Q: What does DFT (PBEsol) give for CdZn₄Se₄Te in R3m (+1.6% (112̄0) biaxial strain)?
A: The V/N is 24.9 Å^3/atom.

Q: What does GFN1-xTB (tight binding) give for Ti₃NbN₄ in I4/mmm?
A: The V/N is 8.5 Å^3/atom.

Task: estimate the BEEF-vdW result for TaOsRh₂ in P4/mmm.
Answer: V/N 15.0 Å^3/atom

Q: What does r²SCAN+rVV10+SOC give for HfCuAl in P6̄m2?
A: The V/N is 16.1 Å^3/atom.

Task: estimate the DFT (r2SCAN) result for ordered WSi₀.₅Ge₁.₅ in Amm2.
Answer: V/N 14.6 Å^3/atom

Task: estimate the r²SCAN+rVV10 result for CeSnO₄ in P4/mmm.
Answer: V/N 12.2 Å^3/atom

Task: estimate the vdW-DF3-opt2 result for TiIrRhPt in Pmmm.
Answer: V/N 14.4 Å^3/atom

Task: estimate the DFT (PBEsol) result for lithium telluride (Li₂Te) in P4/nmm.
Answer: V/N 20.7 Å^3/atom
Experiment gives Li2Te (Fm-3m) a volume of 22.93 Å³/atom (diffraction).

Task: estimate the MACE-MPA-0 (machine-learned potential) result for Mg₂Zn₂SeTe₃ in P4̄m2.
Answer: V/N 30.5 Å^3/atom

Q: What does DFT (r2SCAN) give for Cd₄HgS₂Se₃ in R3m?
A: The V/N is 27.6 Å^3/atom.

Q: What does r²SCAN+D3(BJ) give for Pb₂CdI₆ in P3̄1m (-1.5% (0001) biaxial strain)?
A: The V/N is 40.4 Å^3/atom.

Q: What does rVV10 give for SrCdAsI in R3̄m (+1% (0001) biaxial strain)?
A: The V/N is 33.5 Å^3/atom.

Q: What does HISS give for Ag₂CuAsS₄ in I4̄2m?
A: The V/N is 21.2 Å^3/atom.

Task: estimate the DFT (r2SCAN) result for TaNbSi4 in Cm.
Answer: V/N 16.2 Å^3/atom

Q: What does HISS give for TiPtCu in P4/nmm?
A: The V/N is 14.5 Å^3/atom.

Q: What does vdW-DF-C09 give for Li4Ag4SeS3 in Cm?
A: The V/N is 18.2 Å^3/atom.

Q: What does vdW-DF-cx give for Ti₃HfAl₂C₂ in P3m1?
A: The V/N is 14.4 Å^3/atom.

Task: estimate the SevenNet-0 (machine-learned potential) result for HgAlGaSe₂ in C2/m (remark: doubtful: it relaxed to a cell whose proportions differ from the given one's by over 8%).
Answer: V/N 31.4 Å^3/atom

Q: What does DFT (r2SCAN) give for LuBS₃ in C2/m?
A: The V/N is 17.5 Å^3/atom.

Q: What does AM05 give for KO₂Cl in Cmcm?
A: The V/N is 18.9 Å^3/atom.
In experiments on KO2Cl (Cmcm), the volume is 18.07 Å³/atom (293 K, diffraction).

Task: estimate the MS-PBEl result for InAl₂Sn in Fm3̄m.
Answer: V/N 21.9 Å^3/atom

Task: estimate the DFT (r2SCAN) result for Ba2VO4 in I4/mmm (+3% biaxial strain in the (100) plane).
Answer: V/N 15.8 Å^3/atom

Task: estimate the DFT (PBEsol) result for TiSn₂O₆ in P3̄1m.
Answer: V/N 11.3 Å^3/atom

Task: estimate the DFT (r2SCAN) result for Cs₂KNaOI₂ in Immm (-1.2% (001) biaxial strain).
Answer: V/N 37.3 Å^3/atom